Simulation summary

Compound  Symmetry  Case  Method  Result  experiment
CaCl6Mn2  C2/m  -  r²SCAN+rVV10  density 2.78 g/cm³; energy above competing phases 19 meV/atom; cohesive energy 3.92 eV/atom  -
LiNiO2 (lithium nickel oxide)  I41/amd  double counting: following, kelvin: 600  PBEsol+DMFT at 600 K, paramagnetic  gap of the paramagnet by DMFT 0.0 eV; paramagnet's largest lasting local moment along one axis by DMFT 1.0 μB; largest instantaneous local moment along one axis by DMFT 1.35 μB  LiNiO2 (R-3m): band gap = 0.4 eV (powder)
GdBiThO2  Cmcm  -  r2SCAN  net moment 0.0 μB per atom  -
CrH5Na4  P4/nmm  -  r2SCAN  largest atomic moment 2.73 μB; magnetisation 0.00 T; size of the spin polarisation at Fermi level 0.0 %; lead of parallel spins over the best other order -694 meV per magnetic atom  -